Computed values

Crystal & Space group & System & Functional & Result & experiment \\
\hline
8H-ZnS & P63mc & -2.4% biaxial strain in the (11-20) plane & hybrid DFT (HSE06) & lattice parameter a 3.785 angstrom; unit-cell edge length c 24.46 angstrom; density 4.173 g/cm3; average distance from each atom to its closest neighbor 2.320 angstrom; minimum distance from Zn to its nearest neighbors 2.319 angstrom; maximum first-shell bond length around zinc 2.337 angstrom & unstrained ZnS (8H, P63mc): a = 3.82, c = 24.96 Å; unstrained ZnS (phase not stated): density = 4.08 g/cm³ (CVD) \\
hexagonal Sb2Te & P-3m1 & - & r2SCAN+D3(BJ) & lattice parameter a 4.307 angstrom; unit-cell edge length c 17.77 angstrom; density 6.476 g/cm3; average distance from each atom to its closest neighbor 2.981 angstrom; minimum distance from Te to its nearest neighbors 3.004 angstrom; maximum first-shell bond length around tellurium 3.164 angstrom & a = 4.272, c = 17.633 Å \\
tetragonal WPd$_{2}$NiGe$_{2}$ & P$\bar{4}$m2, No. 115 & under 3 GPa pressure & DFT (r2SCAN) & lattice parameter a 3.614 angstrom; unit-cell edge length c 6.733 angstrom; density 11.34 g/cm3; average distance from each atom to its closest neighbor 2.476 angstrom; minimum distance from Ni to its nearest neighbors 2.535 angstrom; maximum first-shell bond length around nickel 2.556 angstrom & - \\
orthorhombic iron platinum & Pmma, No. 51 & - & DFT-PBEsol & lattice parameter a 4.281 angstrom; b-axis lattice constant 2.688 angstrom; unit-cell edge length c 4.621 angstrom; density 15.67 g/cm3; average distance from each atom to its closest neighbor 2.603 angstrom & FePt (tetraferroplatinum, P4/mmm): density = 15.07 g/cm³ \\
tetragonal Rh$_{5}$Pt$_{4}$ & I4/mmm, No. 139 & - & DFT (r2SCAN) & lattice parameter a 8.209 angstrom; unit-cell edge length c 3.863 angstrom; density 16.52 g/cm3; average distance from each atom to its closest neighbor 2.703 angstrom & - \\
monoclinic PtTa$_{2}$S$_{4}$Se$_{2}$ & C2/m, No. 12 & under 3 GPa pressure & r2SCAN+D3(BJ) & lattice parameter a 11.69 angstrom; b-axis lattice constant 3.273 angstrom; unit-cell edge length c 9.763 angstrom; density 8.178 g/cm3; average distance from each atom to its closest neighbor 2.412 angstrom; minimum distance from Ta to its nearest neighbors 2.463 angstrom & - \\
trigonal Hf$_{2}$VS$_{2}$Se$_{4}$ & P$\bar{3}$m1, No. 164 & uniaxially strained by -0.8% along [0001] & r2SCAN+D3(BJ) & lattice parameter a 3.619 angstrom; unit-cell edge length c 17.87 angstrom; density 6.458 g/cm3; average distance from each atom to its closest neighbor 2.557 angstrom; minimum distance from S to its nearest neighbors 2.524 angstrom; maximum first-shell bond length around sulfur 2.524 angstrom & - \\
orthorhombic tritin tetraoxide & Pbam, No. 55 & - & DFT (r2SCAN) & lattice parameter a 7.525 angstrom; b-axis lattice constant 9.402 angstrom; unit-cell edge length c 3.243 angstrom; density 6.082 g/cm3; average distance from each atom to its closest neighbor 2.106 angstrom & - \\
V4O9 & Pnma & +1% uniaxial strain along [010] & DFT (r2SCAN) & lattice parameter a 17.42 angstrom; b-axis lattice constant 3.657 angstrom; unit-cell edge length c 9.451 angstrom; density 3.838 g/cm3; average distance from each atom to its closest neighbor 1.740 angstrom; minimum distance from O to its nearest neighbors 1.643 angstrom & V4O9 (Pnma): a = 17.926, b = 3.631, c = 9.396 Å (diffraction, on the paper's own axes); unstrained V4O9 (orthorhombic, Pnma): density = 3.77 g/cm³ (X-ray density) \\
ZnNi5 & Cmmm & +3% uniaxial strain along [100] & DFT-PBEsol & lattice parameter a 3.608 angstrom; b-axis lattice constant 10.37 angstrom; unit-cell edge length c 3.460 angstrom; density 9.205 g/cm3; average distance from each atom to its closest neighbor 2.428 angstrom; minimum distance from Ni to its nearest neighbors 2.410 angstrom & - \\
tetragonal Sc$_{5}$Ag$_{4}$In & P4/mmm, No. 123 & - & DFT (r2SCAN) & lattice parameter a 3.434 angstrom; unit-cell edge length c 17.39 angstrom; density 6.246 g/cm3; average distance from each atom to its closest neighbor 2.969 angstrom & - \\
CrSi & P213 & - & DFT (r2SCAN) & lattice parameter a 4.558 angstrom; density 5.619 g/cm3; average distance from each atom to its closest neighbor 2.283 angstrom & a = 4.62 Å (B20 (FeSi type)), density = 5.44 g/cm³ (FeSi type) \\